Calculated properties

When strontium niobium carbide (SrNb₃C₆) [R3m] is calculated with MACE-MPA-0 (machine-learned potential), the volume per atom is 12.7 Å^3/atom.

When niobium ruthenium sulfide (NbRuS₄) [P2₁/c] (P = 5 GPa) is calculated with LDA, the electronic DOS in a window of about ±0.4 eV centered on the Fermi energy is 0.567 states/eV per atom.

We ran LDA (VWN) on SbBP₂ [P3m1] and found that its electronic DOS in a window of about ±0.2 eV centered on the Fermi energy is 0.251 states/eV per atom and its mean Fermi speed is 11.75 10⁵ m/s.

When beta-gallium(II) sulfide (under biaxial strain of +1.6% in the (0001) plane) is calculated with PBE+D3(BJ), the volume per atom is 22.0 Å^3/atom. As measured, unstrained GaS (P63/mmc) has a volume of 21.57 Å³/atom (diffraction).

When Tl2As2SnS6 [P-3] is calculated with PBE, the ΔEf is -0.31 eV/atom.

We ran r2SCAN+D3(BJ) on ordered In₀.₄Al₀.₆Sb [R3m] and found that its volume per atom is 31.2 Å^3/atom.

When SnGe₂SeTe₂ [P3m1] is calculated with PET-OMAD-S (machine-learned potential), the Voigt–Reuss–Hill shear modulus is 25.46 GPa, the Hill-averaged Young's modulus is 62.89 GPa, the stiffness matrix element C11 is 81.28 GPa, the stiffness matrix element C12 is 20.33 GPa, the stiffness matrix element C13 is 27.02 GPa and the stiffness matrix element C33 is 50.57 GPa.

We ran PBEsol on beta-silicon nitride (initial symmetry P63/m) and found that its ΔE relative to P31c is -0.56 meV atom⁻¹.

We ran PBE on barium titanium lead oxide (Ba₂TiPbO₆) [Amm2] (-4.5% strain along the [100] axis, no transverse cell relaxation) and found that its computed smallest direct gap is 1.984 eV.

We ran BLYP on rock-salt TiN [Fm-3m] and found that its volume per atom is 9.9 Å^3/atom. Experimentally, it has a volume of 9.51 Å³/atom (diffraction).

When hexagonal La2O3 [P-3m1] (-1.5% biaxial strain in the (0001) plane) is calculated with PBEsol, the εs is 24.5. In experiments on unstrained La2O3 (P-3m1), the static permittivity is 30 (approximate value).

We ran HSE06@PBE on ordered In₀.₅Ga₀.₅N [P3m1] and found that its computed smallest direct gap is 1.346 eV. Experiment gives In0.5Ga0.5N (alloy, wurtzite, P63mc) a band gap of 1.75 eV (film, 295 K, optical absorption).

When magnesium indium aluminum oxide (MgInAlO₄) [R3m] (+2% strain along the [11̄00] axis, no transverse cell relaxation) is calculated with PBE+D3(BJ), the me* is 0.29 m_e.

When strontium lead zirconium oxide (SrPbZr₂O₆) [I4̄2m] (+3% uniaxial deformation along [100]) is calculated with PBEsol, the volume per atom is 14.0 Å^3/atom.

We ran PBEsol on Na₆Cl₅I [Cmmm] (under biaxial strain of +1% in the (001) plane) and found that its volume per atom is 24.3 Å^3/atom.

We ran PBEsol on fcc cobalt (spin polarization neglected) and found that its electronic DOS in a window of about ±0.4 eV centered on the Fermi energy is 2.166 states/eV per atom and its energy relative to the ferromagnetically initialized state is 128.8 meV per Co atom.

We ran LDA on an ultrathin sheet of ordered SiAs₀.₅P₀.₅ (remark: doubtful) and found that its ionization potential is 5.92 eV.

When marcasite-type osmium diantimonide is calculated with PBE (remark: without LO-TO splitting), the highest optical phonon frequency at Γ is 225 1/cm.

When Pb₂FeAsO₆ [Fm3̄m] (P = 5 GPa) is calculated with r2SCAN, the net magnetic moment μ is 0.50 Bohr magnetons per atom.

When ordered Ge₀.₂₅Si₀.₇₅O₂ [P2/m] (-0.8% uniaxial deformation along [100]) is calculated with PET-OMat-S (machine-learned potential), the strain energy Es is 0.486 meV atom⁻¹ and the stress along the uniaxial loading direction (positive for tension) is -2.333 GPa.

When the Sr-Y compound SrY [Cmmm] is calculated with r2SCAN, the volume per atom is 41.0 Å^3/atom.

We ran rev-vdW-DF2 on GeAs2CSe5 [P3m1] and found that its volume per atom is 20.6 Å^3/atom.

We ran SCAN on vanadium platinum telluride (VPtTe₄) [P2/m] (P = 6 GPa) and found that its net magnetic moment μ is 0.30 Bohr magnetons per atom.

When copper monotelluride [P6₃/mmc] is calculated with PBEsol, the electronic DOS in a window of about ±0.4 eV centered on the Fermi energy is 0.327 states/eV per atom.

When CsLiH₂O₂ [Pm] is calculated with PBE0@PBE, the computed smallest direct gap is 5.509 eV.

We ran PET-OMat-S (machine-learned potential) on the Sc-Tl-Bi compound Sc₂TlBi₃ [P6̄m2] and found that its stiffness matrix element C44 is 6.86 GPa, its Hill-averaged Poisson ratio is 0.435, its polycrystalline P-wave velocity is 2.192 km s⁻¹, its vt (polycrystal) is 0.742 km s⁻¹ and its Debye temperature from elastic constants is 79.74 K.

We ran HSE06@PBE on cadmium zinc telluride (CdZn₂Te₃) [P3m1] and found that its computed smallest direct gap is 1.468 eV.

When the Ta-V-Mo compound TaVMo [P3m1] is calculated with MACE-MPA-0 (machine-learned potential), the volume per atom is 15.9 Å^3/atom.

When ordered RuGe₀.₇₅Si₀.₂₅ [R3] (under biaxial strain of -0.75% in the (0001) plane) is calculated with PBEsol (remark: doubtful: the gap is so narrow that the bands may be crossed or inverted), the computed smallest direct gap is 0.249 eV.

We ran SevenNet-0+D3(BJ) (machine-learned potential) on BiIn2SbTe6 [R3m] and found that its lowest zone-center optical phonon frequency (negative if imaginary) is 14.45 1/cm.

We ran PBE+D3(BJ) on 6H-SiC [P63mc] (started as P63mc) (remark: doubtful: it includes the strain energy of another functional's geometry) and found that its ΔEf is -0.32 eV/atom. When it is measured, the formation enthalpy is -65.2 kJ/mol (6H, 298 K).

When ZrO2 [P42/nmc] (+1.5% biaxial strain in the (001) plane) is calculated with PET-MAD-S 1.6 (machine-learned potential), the volume per atom is 11.6 Å^3/atom. Experimentally, unstrained ZrO2 (P42/nmc) has a volume of 11.16 Å³/atom (diffraction).